Simulation summary

tetragonal CdGeBi<sub>2</sub> [P-4m2]
functional: DFT (LDA)
N(E) within ~0.4 eV of E<sub>F</sub>: 0.471 states/eV per atom

rhombohedral Al<sub>3</sub>Ga<sub>4</sub>Sb<sub>7</sub> [R3m], neutral Ga-on-Sb antisite defect (site 7 of 7), 42-atom simulation cell, with respect to the elemental phases
functional: PET-OMat-S (machine-learned potential)
E<sub>f</sub>: 1.53 eV

2H-WSSe, sheet, 2-layer-thick film
functional: PBE+D3(BJ)
calculated energy band gap: 1.03 eV
experiment: WSSe (P3m1): optical gap 1.89 eV (film, 1 layer, 4 K, reflectance contrast and photoluminescence)

cubic In<sub>2</sub>Au (110) [Fm-3m], 4.6 Å thick layer
functional: DFT (PBEsol)
remark: doubtful
vacuum work function: 4.24 eV

trigonal AlKSiO<sub>4</sub> [P31c], K-site Ba, Ba doping level: 25%
functional: WC
net magnetic moment of the simulation cell (spin only): 0.920 Bohr magnetons
largest local magnetic moment (spin contribution): 0.041 Bohr magnetons

monoclinic AlGa<sub>2</sub>Y<sub>2</sub>N<sub>5</sub> [Cm]
functional: DFT (PBEsol)
calculated energy band gap: 1.79 eV

CaAlGa3O7 [P1]
functional: DFT (PBE)
compression modulus: 104 GPa

orthorhombic ReMo<sub>3</sub>S<sub>8</sub> [Pmm2], neutral missing Mo atom (site 2 of 3), 24-atom simulation cell
functional: DFT (LDA)
N(E) within ~0.4 eV of E<sub>F</sub>: 0.366 states/eV per atom

Mg4HfN4 [P-43m], neutral Mg interstitial, 36-atom cell
functional: DFT (PBEsol)
maximum displacement of a host atom from its unrelaxed position: 2.419 angstrom

Sn<sub>2</sub>HfS<sub>4</sub>Se<sub>2</sub>, neutral Se-on-S antisite defect (site 3 of 4) in a sheet, 27-atom simulation cell, with respect to the elemental phases
functional: PET-OMat-S (machine-learned potential)
E<sub>f</sub>: 0.15 eV

germanium (001), slab thickness 10.0 Å, H-passivated
functional: SCAN
calculated energy band gap: 1.40 eV

ReAg2Cl6 [R-3], neutral Ag vacancy, 36-atom cell
functional: rev-vdW-DF2
mean outward NN displacement Δr around the defect: -0.078 angstrom
maximum displacement of a host atom from its unrelaxed position: 0.212 angstrom

LaAgSb2 [P4/nmm], (100) surface, 6.6 Å film
functional: DFT (PBEsol)
N(E) within ~0.2 eV of E<sub>F</sub>: 0.572 states/eV per atom

Hf4CN3 [Pm-3m], S substituting for C, 1 in 4
functional: PET-MAD-S 1.6 (machine-learned potential)
energy of substitution: 0.76 eV

boron nitride, N-site Se in a sheet, 1 of 16 replaced
functional: DFT (LDA)
net magnetic moment of the simulation cell (spin only): 1 Bohr magnetons
largest local magnetic moment (spin contribution): 0.245 Bohr magnetons

4H-ZnS [P63mc], Cu substituting for Zn (site 2 of 2), under +1.6% of biaxial strain in the (0001) plane, 1 in 16
functional: DFT (PBEsol)
energy of substitution: 1.73 eV

monoclinic ordered Ta<sub>1.5</sub>Nb<sub>0.5</sub>O<sub>5</sub> [Cm]
functional: SevenNet-l3i5 (machine-learned potential)
volume per atom: 14.2 Å³ per atom

orthorhombic disilicon dinitride oxide (010) [Cmc2<sub>1</sub>], 11.0 Å thick layer
functional: PBE0@PBE
calculated energy band gap: 5.37 eV

Mg2CdO3 [P-3m1]
functional: PBE0
calculated energy band gap: 4.13 eV

trigonal Al<sub>2</sub>InScN<sub>4</sub> [P3m1], neutral missing Sc atom, 32-atom simulation cell, with respect to the elemental phases
functional: MACE-MPA-0 (machine-learned potential)
E<sub>f</sub>: 8.53 eV

orthorhombic TiHfN (100) [Pmn2<sub>1</sub>], 7.9 Å thick layer
functional: PET-OMAD-S (machine-learned potential)
γ<sub>surf</sub>: 2.42 J m-2

tetragonal BST50 [P4/mmm]
functional: DFT (r2SCAN)
remark: doubtful: it includes the strain energy of another functional's geometry
enthalpy of formation: -3.43 eV/atom

NbTa<sub>2</sub>Ge<sub>6</sub>, (001) film, approximately 14 Å in thickness, {0001}-oriented with respect to the parent hexagonal axes
functional: optB86b-vdW
vacuum work function: 4.56 eV

TaNbGa6 [Cmme], (110) surface, 6.9 Å film
functional: MACE-MPA-0 (machine-learned potential)
γ<sub>surf</sub>: 1.24 J m-2

rhombohedral Cr<sub>2</sub>F<sub>3</sub>Cl<sub>3</sub> [R3], sheet, 1 ML
functional: rev-vdW-DF2
remark: doubtful
E<sub>vac</sub> − E<sub>VBM</sub>: 6.51 eV

InGa2As3 [Imm2], (010) surface, 12.5 Å film
functional: PBE+D3
E<sub>vac</sub> − E<sub>VBM</sub>: 4.78 eV

HgPb2Sn [Cm]
functional: DFT (PBEsol)
theoretical density: 11.08 g cm⁻³
average nearest-neighbor distance: 3.192 angstrom
lattice parameter a: 6.053 angstrom
lattice parameter b: 3.410 angstrom
unit cell dimension c: 10.78 angstrom
angle β between the conventional lattice vectors a and c: 98.97 deg

monoclinic Mo<sub>4</sub>Ti<sub>3</sub>ZrSi<sub>8</sub> [C2], neutral interstitial C, 32-atom simulation cell
functional: DFT (PBEsol)
N(E) within ~0.4 eV of E<sub>F</sub>: 0.597 states/eV per atom

germanium telluride, sheet
functional: DFT (r2SCAN)
orientationally averaged effective hole mass (harmonic average): 0.108 m_0

monoclinic ordered Ta<sub>0.5</sub>Nb<sub>0.5</sub>P [Pc]
functional: DFT (PBEsol)
average nearest-neighbor distance around Nb (CN = 6): 2.521 angstrom
average nearest-neighbor distance around Ta (CN = 6): 2.520 angstrom

InGaP2 [P3m1], Pb substituting for In (site 3 of 3), 1 in 9
functional: PET-OMat-S (machine-learned potential)
energy of substitution: 1.33 eV

trigonal ordered GaTe<sub>0.25</sub>Se<sub>0.75</sub> [P3m1]
functional: PBE+D3(BJ)
lattice parameter a: 3.856 angstrom
unit cell dimension c: 16.12 angstrom